How well do first-principles methods describe EuZn13 (Fm-3c)?

Volume
- calculated, r2SCAN: 15.6 Å³/atom
- lab: 16.25 Å³/atom (diffraction)